First-principles data

r2SCAN with HSE06 band edges predicts that Sb replacing Ge (Sb<sub>Ge</sub>) in monoclinic ZrGe<sub>2</sub>O<sub>6</sub> [No. 15] (growth conditions giving the lowest defect formation energy) has a formation energy with Fermi level in mid gap of 1.06 eV. revTPSS predicts that monoclinic KSb [No. 14] has a formation energy of -0.47 eV/atom. In experiments on it, the formation enthalpy is -83 kJ/mol (298 K, thermochemical tables). r²SCAN gives hexagonal PdSrAs [No. 187] a daylight through a 10 nm film of 44 %. r²SCAN gives tetragonal Ir<sub>2</sub>CrMo [No. 123] a field gradient Vzz (Mo) of 0.36 ×10²¹ V/m², a field gradient's asymmetry (Mo) of 0.00, a quadrupole coupling size (Mo) of 0.191 MHz and a highest NQR line (Mo) of 0.057 MHz. G₀W₀@r2SCAN predicts that sulvanite-type NbCu<sub>3</sub>S<sub>4</sub> (r2SCAN-optimized structure) has a calculated least direct gap of 3.20 eV. r²SCAN predicts that tetragonal IrNi<sub>3</sub>Sr<sub>2</sub>Ge<sub>4</sub> [No. 115] has a quadrupole coupling size (Ir) of 12.5 MHz and a highest NQR line (Ir) of 6.23 MHz. r²SCAN predicts that tetragonal Ir<sub>2</sub>Rh<sub>5</sub>Cr [No. 139] has a quadrupole coupling size (Cr) of 0.164 MHz, a highest NQR line (Cr) of 0.082 MHz, a field gradient Vzz (Ir) of 1.59 ×10²¹ V/m² and a field gradient's asymmetry (Ir) of 0.00. r²SCAN gives Au-197 Moessbauer spectrometry of orthorhombic AuPtAgO<sub>4</sub> [No. 74] a quadrupole splitting (Au) of -1.96 mm/s, a field gradient Vzz (Au) of -16.1 ×10²¹ V/m² and a field gradient's asymmetry (Au) of 0.96. r2SCAN+rVV10 gives monoclinic Bi<sub>2</sub>Au<sub>2</sub>RbCs<sub>3</sub> [No. 6] a calculated band gap with spin-orbit coupling of 1.14 eV and a calculated least direct gap with spin-orbit coupling of 1.18 eV. r2SCAN+rVV10 predicts that monoclinic Cd<sub>2</sub>MgTe<sub>3</sub> [No. 9] has a rms displacement at 298 K (Mg, a) of 0.144 Å, a rms displacement at 298 K (Mg, b) of 0.144 Å, a rms displacement at 298 K (Mg, c) of 0.145 Å, a rms displacement at 298 K (Cd, a) of 0.155 Å, a rms displacement at 298 K (Cd, b) of 0.154 Å and a rms displacement at 298 K (Cd, c) of 0.155 Å. r2SCAN with HSE06 band edges predicts that Nb on Ti's site in Ag2TiF6 [P42/mnm] (remark: further charges may be stable) has a zero phonon line (hole capture at charge 0) of 3.01 eV, a classical barrier to nonradiative capture (hole capture at charge 0) of 1.13 eV and an emission peak if radiative (hole capture at charge 0) of 2.07 eV. r2SCAN+rVV10 gives triclinic PaAuBr<sub>6</sub> [No. 2] a field gradient Vzz (Au) of -32.4 ×10²¹ V/m², a field gradient's asymmetry (Au) of 0.34, a quadrupole coupling size (Au) of 429 MHz and a highest NQR line (Au) of 218 MHz. r2SCAN+rVV10 predicts that tetragonal Sn (101) on TaN (11-20) (P-62m) has a contact potential of -0.85 eV. r²SCAN predicts that amorphous tungsten-molybdenum (65 at.% W and 35 at.% Mo) (remark: a learned potential made the glass) has a Young's modulus of 178.679 GPa. r²SCAN gives O8OsRbV2 [P-1] an electron density of states mass of 3.8 m_e, an effective density of conduction states at 300 K of 1.8e+20 per cm³, a distance to the next conduction band of its spin of 0.27 eV, a hole mass of 4.6 m_e, a hole density of states mass of 6.4 m_e and an effective density of valence states at 300 K of 4e+20 per cm³. r2SCAN+rVV10 with HSE06 band edges gives the orthorhombic Sb<sub>2</sub>S<sub>3</sub> (100)/orthorhombic PdSe<sub>2</sub> (001) interface (remark: this method missed its lab check) a conduction offset (film less substrate) of 0.43 eV.